Calculated properties

HSE06 gives Rb4Br2IClF4 (Amm2) an effective mass of electrons of 1.16 m_e.
HSE06 gives SrScGa2 (Amm2) (remark: doubtful: it includes the strain energy of another functional's geometry) a formation energy from the elements of -0.4 eV per atom.
r²SCAN+rVV10 predicts that Co5Si (P2/m) has a volume per atom of 11 Å^3/atom.
MS-B86bl predicts that Mo2Cr3Fe (R-3m) (under an applied pressure of 12 GPa) has a volume per atom of 12 Å^3/atom.
In experiments on unstrained BN (hexagonal, AA' stacking, P63/mmc), the highest zone-centre phonon is 1367 cm⁻¹ (infrared spectroscopy). GFN1-xTB (tight binding) gives BN (P-6m2) (uniaxially strained by +1% along [0001]) (remark: without LO-TO splitting) a highest Γ-point phonon frequency of 1255 cm-1.
r²SCAN predicts that RhPt2Sn (P4/mmm) has a lowest ω_opt(Γ) (< 0 if imaginary) of 97.00 cm-1.
SCAN gives CsC4N3 (P-1) (remark: doubtful: it includes the strain energy of another functional's geometry) a formation energy from the elements of 0.0 eV per atom.
r²SCAN gives Cu2HgGeSe2Te2 (Fmm2) (+1.6% biaxial strain parallel to (010)) a D(E) averaged from about 0.2 eV below to about 0.2 eV above EF of 0.098 states/eV per atom, a total energy per atom referenced to zero strain of 4.118 meV per atom and an average of the two in-plane principal stresses (tension taken as positive) of 1.553 GPa.